DFT results

According to r2SCAN, fluorite-type CoSi2 in Fm-3m (under uniaxial strain of -2% in the [111] direction) has a mean atomic volume of 12.4 Å³/atom. When unstrained CoSi2 (Fm-3m) is measured, the volume is 12.87 Å³/atom (diffraction).
According to HSE06, In in Im-3m has a mean atomic volume of 27.1 Å³/atom. As measured, In (I4/mmm) has a volume of 25.49 Å³/atom (diffraction).
At the r2SCAN level, V2MoCu in P4/nmm shows a mean atomic volume of 13.4 Å³/atom.
At the r2SCAN level, Ba2RhTaO6 in Fm-3m shows a mean atomic volume of 13.3 Å³/atom.
At the vdW-DF3-opt2 level, ordered Sr0.5Ca0.5RuGe in P4mm shows a mean atomic volume of 21.5 Å³/atom.
According to r2SCAN, Ba2HfS2Se2 in I4/mmm has a mean atomic volume of 28.8 Å³/atom.
According to PET-OMAD-S (machine-learned potential), Ti3Mo5 in C2 has a mean atomic volume of 15.3 Å³/atom.
According to PET-OMAD-S (machine-learned potential), AgAsSe2 in R3m has a mean atomic volume of 20.9 Å³/atom. In experiments on AgAsSe2 (R-3m), the volume is 22.54 Å³/atom (diffraction).